First-principles data

Ni₄BC (space group #97) by BEEF-vdW => volume 9 Å³ per atom
intermetallic WNi₃Zn₂ (space group #123) by MACE-MPA-0 (machine-learned potential) => volume 12 Å³ per atom
CdK₂GeS₄ (space group #121) by PET-OMat-S (machine-learned potential) => volume 26 Å³ per atom
cadmium selenide (CdSe) (space group #136) by PET-MAD-S 1.6 (machine-learned potential) => volume 30 Å³ per atom [expt.: CdSe (P63mc): volume = 28.05 Å³/atom (diffraction)]
Cu2Pd3O8 (space group Imm2) by r²SCAN => volume 11 Å³ per atom
intermetallic HfTa₆Mo₂ (space group #12) by GGA-PBEsol => volume 17 Å³ per atom
AuK₅O₂Te (space group #123) by MACE-MPA-0 (machine-learned potential) => volume 31 Å³ per atom
Pd2Pt (space group P-1) by EAM (force field) => volume 15 Å³ per atom
LaCu2O4 (space group I41/a) by MACE-MPA-0 (machine-learned potential) => volume 12 Å³ per atom
HfZrNi2Au (space group Cmmm) by PET-OMat-S (machine-learned potential) => volume 16 Å³ per atom
PbAl2O4 (space group Ama2) by r²SCAN => volume 14 Å³ per atom [expt.: volume = 14.14 Å³/atom (diffraction)]
BaMgO2 (space group P3121) by mBEEF => volume 17 Å³ per atom
Ta3NbCo8Ga4 (space group Pm-3m) by MACE-MPA-0 (machine-learned potential) => volume 13 Å³ per atom
lanthanum lead oxide (LaPbO) (space group #129) by TM => volume 24 Å³ per atom
intermetallic Pt₂Ni₅Ga₂ (space group #12) by MACE-MPA-0 (machine-learned potential) => volume 13 Å³ per atom
lanthanum cobalt nitride (La₆Co₂N) (space group #12) by r²SCAN => volume 30 Å³ per atom